Computed values

Q: What does r2SCAN+rVV10 give for CaSnCl4 (C2/m) (remark: doubtful)?
A: The harmonic mean of the directional hole effective masses is 1.100 m_0.

Task: estimate the WC result for CdSiP₂ (I4̄2d, no. 122) (uniaxially strained by -2.4% along [110], zero transverse strain).
Answer: harmonic mean of the directional hole effective masses 0.279 m_0
Experimentally, unstrained CdSiP2 (chalcopyrite, I-42d) has a hole mass of 0.7 m_e.

Task: estimate the r2SCAN+D3(BJ) result for C₂N₂O₆S₂ (C2/c, no. 15) (at 1.5 GPa) (remark: doubtful).
Answer: harmonic mean of the directional hole effective masses 7.201 m_0

Task: estimate the r2SCAN result for In₂Ga₅P₇ (R3m, no. 160) (uniaxial strain ε = +4.5% along [0001]).
Answer: harmonic mean of the directional hole effective masses 0.296 m_0, elastic strain energy 20.27 meV atom⁻¹ and σ_uniaxial (tensile > 0) 6.626 GPa

Task: estimate the LDA result for Cd₅OS₄ (I4̄m2, no. 119).
Answer: harmonic mean of the directional hole effective masses 0.251 m_0

Q: What does MVS give for K₂HgSiTe₄ (I4̄2m, no. 121) (uniaxially strained by +1.5% along [001], zero transverse strain) (remark: doubtful)?
A: The harmonic mean of the directional hole effective masses is 0.795 m_0.

Task: estimate the r2SCAN result for SrPbSn₂O₆ (I4̄2m, no. 121) (+3% biaxial (100) strain at constant perpendicular cell length).
Answer: harmonic mean of the directional hole effective masses 1.461 m_0, median of the optical transition energies 7.015 eV, elastic strain energy 26.18 meV atom⁻¹ and direction-averaged in-plane stress σip (positive for tension) 10.02 GPa

Q: What does PBEsol give for MgCd₃Te₄ (I4̄2m, no. 121)?
A: The harmonic mean of the directional hole effective masses is 0.214 m_0.

Q: What does r2SCAN+rVV10 give for 3R-MoS₂ ([11̄00]–[0001] shear strain: +4.5%)?
A: The harmonic mean of the directional hole effective masses is 0.761 m_0.
Measurements on unstrained MoS2 (2H, P63/mmc) find a hole mass of 0.8 m_e (in the basal plane, 20 K, ARPES).

Q: What does r2SCAN give for Ge₇S₂SeTe₄ (R3m, no. 160) (remark: doubtful: the gap is so narrow that the bands may be inverted)?
A: The harmonic mean of the directional hole effective masses is 0.388 m_0.

Task: estimate the r2SCAN result for AlGa₄NP₄ (P1, no. 1) (-2.4% biaxial (001) strain at constant perpendicular cell length).
Answer: harmonic mean of the directional hole effective masses 0.398 m_0, elastic strain energy 17.13 meV atom⁻¹ and direction-averaged in-plane stress σip (positive for tension) -6.609 GPa

Task: estimate the SCAN result for Cs₂Te₃ (Cmc2₁, no. 36) (uniaxial strain ε = -1% along [100]).
Answer: harmonic mean of the directional hole effective masses 1.203 m_0

Q: What does PBEsol+D3(BJ) give for wurtzite CdSe (P63mc) (+2.25% shear strain between [11-20] and [0001])?
A: The harmonic mean of the directional hole effective masses is 0.201 m_0, the elastic strain energy is 0.432 meV atom⁻¹ and the shear stress is 0.223 GPa.
In experiments on unstrained CdSe (P63mc), the hole mass is 0.6 m_e.

Task: estimate the LDA result for Cs₅AuO₂Te (P4/mmm, no. 123) (remark: doubtful).
Answer: harmonic mean of the directional hole effective masses 1.806 m_0

Task: estimate the PBEsol result for HgZn2Te3 (Imm2).
Answer: harmonic mean of the directional hole effective masses 0.097 m_0, isotropic shear modulus μ (Hill approximation) 20.17 GPa, Hill-averaged Young's modulus 53.02 GPa, Poisson's ratio (Hill) 0.314 and longitudinal wave velocity of the polycrystalline aggregate 3.358 km s⁻¹

Task: estimate the PBEsol result for Li₂InNiF₈ (Cmmm, no. 65) (at 9 GPa) (remark: doubtful).
Answer: harmonic mean of the directional hole effective masses 4.305 m_0

Q: What does TASK give for Sr₂ScAgO₆ (Fm3̄m, no. 225) (remark: doubtful)?
A: The harmonic mean of the directional hole effective masses is 1.330 m_0.

Task: estimate the r2SCAN result for YTaIr₂Sb₂ (Pmn2₁, no. 31).
Answer: harmonic mean of the directional hole effective masses 0.477 m_0

Q: What does r2SCAN give for RbNaCu₄Cl₄I₂ (Pm, no. 6) (remark: doubtful)?
A: The harmonic mean of the directional hole effective masses is 2.697 m_0.

Task: estimate the rev-vdW-DF2 result for BiFeO₃ (P4mm, no. 99) (uniaxially strained by +3% along [100], zero transverse strain) (remark: doubtful).
Answer: harmonic mean of the directional hole effective masses 2.670 m_0

Q: What does PBEsol give for H₂CdF₄ (C2/m, no. 12) (at 2.5 GPa) (remark: doubtful)?
A: The harmonic mean of the directional hole effective masses is 2.976 m_0.

Task: estimate the r2SCAN+D3(BJ) result for GeH₃Cl (Cmc2₁, no. 36) (at 4 GPa) (remark: doubtful).
Answer: harmonic mean of the directional hole effective masses 0.967 m_0

Task: estimate the BEEF-vdW result for Pb₂Zn₃Se₅ (R3m, no. 160) (at 3 GPa).
Answer: harmonic mean of the directional hole effective masses 0.498 m_0

Q: What does LDA give for CS₁₄ (R3̄m, no. 166)?
A: The harmonic mean of the directional hole effective masses is 3.103 m_0.

Task: estimate the vdW-DF-C09 result for GaAl₄As₅ (I4̄m2, no. 119).
Answer: harmonic mean of the directional hole effective masses 0.212 m_0

Q: What does r2SCAN+D3(BJ) give for COTe (R3m)?
A: The harmonic mean of the directional hole effective masses is 1.518 m_0, the isotropic shear modulus μ (Hill approximation) is 4.07 GPa, the Hill-averaged Young's modulus is 10.06 GPa, the c11 is 9.59 GPa and the c12 is 3.19 GPa.

Q: What does r2SCAN+SOC give for MnC₁₈N₅H₁₆O₄ (P1̄, no. 2) (uniaxial strain ε = +4.5% along [001]) (remark: doubtful)?
A: The harmonic mean of the directional hole effective masses is 1.452 m_0.

Task: estimate the r2SCAN result for Ba3ZrTi2O9 (Amm2) (at 12 GPa) (remark: doubtful).
Answer: harmonic mean of the directional hole effective masses 1.362 m_0

Task: estimate the LDA result for CH₆BF₄N₃ (R3m, no. 160) (remark: doubtful).
Answer: harmonic mean of the directional hole effective masses 4.044 m_0

Task: estimate the HSE06 result for Si₂H₇NS (Cc, no. 9) (+1.5% biaxial (001) strain at constant perpendicular cell length) (remark: doubtful).
Answer: harmonic mean of the directional hole effective masses 1.822 m_0

Task: estimate the rev-vdW-DF2 result for PbBi₂S₄ (R3̄m, no. 166).
Answer: harmonic mean of the directional hole effective masses 0.439 m_0, isotropic shear modulus μ (Hill approximation) 23.76 GPa, Hill-averaged Young's modulus 58.96 GPa, c11 90.46 GPa and c12 25.78 GPa

Task: estimate the r2SCAN result for Hg2Mg2SSe3 (P3m1).
Answer: harmonic mean of the directional hole effective masses 0.263 m_0